compound, space group, case, functional, remark, result, expt.
hexagonal SnWS4, "P-6m2, no. 187", -, PBE+D3(BJ), -, density 6.108 g/cm³; mean distance to the nearest neighbour 2.500 Å; lattice constant a 3.361 Å; lattice constant c 11.97 Å; mean distance from the W site to its 6 nearest neighbours 2.457 Å, -
K3Au3Sb2, R-3m, -0.75% uniaxial strain along [0001], DFT (PBE), without LO-TO splitting, highest zone-center phonon 181 cm⁻¹, -
tetragonal Mn2Fe2CoNi3, "P4mm, no. 99", -, DFT (PBEsol), doubtful, magnetic moment 1.01 μB per atom, -
orthorhombic AuIn4, "Ccce, no. 68", -, WC, -, density of states within about 0.2 eV of the Fermi level 0.395 states/eV per atom, -
orthorhombic TiHfO4, "Pmma, no. 51", -, MACE-MPA-0 (machine-learned potential), -, volume 27.8 Å³ per atom, -
orthorhombic Ta2NbWAl12, "Pmmm, no. 47", -, DFT (PBEsol), -, volume 15.4 Å³ per atom, -
GaP, -, -, DFT (PBEsol), -, volume 20.1 Å³ per atom, volume = 20.24 Å³/atom (diffraction)
rhombohedral ScBiAl2O6, "R3, no. 146", -1.6% uniaxial strain along [0001], mBJ, -, electron effective mass 0.69 electron masses, -
tetragonal Sr2CuCrO4, "P4/mmm, no. 123", -, revPBE, not the ground state, magnetic moment 0.47 μB per atom, -
rhombohedral Ti4C2Ge, "R3m, no. 160", -, r2SCAN+rVV10, doubtful: it includes the strain energy of another functional's geometry, formation energy -0.37 eV per atom, -
trigonal MgCdSe2, "P3m1, no. 156", -, vdW-DF2, -, shear modulus (Hill average) 15.83 GPa; Young's modulus (Hill average) 41.95 GPa; elastic constant C11 62.16 GPa; elastic constant C12 31.31 GPa; elastic constant C13 25.31 GPa, -
cubic MgHgIn4S8, "F-43m, no. 216", +4.5% biaxial strain in the (110) plane, DFT (r2SCAN), -, "hole mass (harmonic mean over directions) 0.926 m_e; energy relative to the unstrained cell 34.77 meV/atom; mean in-plane stress, positive in tension 5.176 GPa", -